Ruddlesden–Popper Sr3Ti2O7 ([100]–[001] shear strain: +2.25%) was studied in r2SCAN+D3(BJ), where its lowest q = 0 optical phonon frequency ν_opt (minus sign if imaginary) equals 89.06 cm^-1, its mean high-frequency relative permittivity equals 4.908 and its static refractive index n(0) averaged over directions equals 2.215. In the lab, unstrained Sr3Ti2O7 (I4/mmm) shows an electronic permittivity of 4.7 (powder, infrared reflectivity fit).

PH2F3 [Cmcm] (under an applied pressure of 0.5 GPa) was studied in HSE06+D3, where its theoretical bandgap equals 8.49 eV.

Within r2SCAN+SOC, ZrTiAs [I4/mmm] (under an applied pressure of 15 GPa) is found to have a theoretical bandgap of 0.00 eV.

Within vdW-DF3-opt2, Sc2RuNi [P4/mmm] (under an applied pressure of 10 GPa) is found to have a theoretical bandgap of 0.00 eV.

Ba4SrO5 [I4/m] ([110]–[001] shear strain: +1.12%) was studied in r2SCAN+D4, where its lowest q = 0 optical phonon frequency ν_opt (minus sign if imaginary) equals 76.02 cm^-1, its mean high-frequency relative permittivity equals 3.837 and its static refractive index n(0) averaged over directions equals 1.959.

Mo2RhPt [P4/mmm] was studied in PBEsol, where its V/N equals 14.6 Å^3/atom.

InAl3SbAs3 [Pm] was studied in HSE06, where its theoretical lowest direct bandgap equals 1.367 eV and its direction-averaged hole mass mh (harmonic mean) equals 0.246 m_e.

Within r2SCAN, HfPtGa [P-6m2] is found to have a D_calc of 14.40 g/cc, a mean NN distance of 2.661 Å, a unit-cell edge length a of 4.354 Å, a c of 3.113 Å and an average distance from the Pt site to its 3 nearest neighbors of 2.514 Å.

TiSn3S8 [P2/m] was studied in r2SCAN+rVV10, where its formation enthalpy equals -0.81 eV per atom.

TiNbMoZn [P4mm] (under uniaxial strain of -1% in the [001] direction) was studied in r2SCAN+rVV10, where its theoretical bandgap equals 0.00 eV.

zinc blende cadmium(II) selenide [F-43m] was studied in PBEsol+D3, where its V/N equals 27.9 Å^3/atom. Measurements on CdSe (P63mc) find a volume of 28.05 Å³/atom (diffraction).

VRhPtZn [I-4m2] was studied in PBEsol (remark: doubtful: it relaxed to a cell whose proportions differ from the given one's by over 8%), where its magnetization M equals 0.06 μ_B/atom.

Within optPBE-vdW, Ti3VMo2Ru2N4 [C2] is found to have a V/N of 11.9 Å^3/atom.

Within PBEsol, Hf2Cr3Mn [R-3m] is found to have a K0 of 212 GPa.

Within MACE-MPA-0 (machine-learned potential), Ti3Cu4Ga2 [P-62m] is found to have a lowest q = 0 optical phonon frequency ν_opt (minus sign if imaginary) of 81.57 cm^-1.

ZrCuIn [P6_3mc] was studied in vdW-DF3-opt2, where its V/N equals 18.7 Å^3/atom.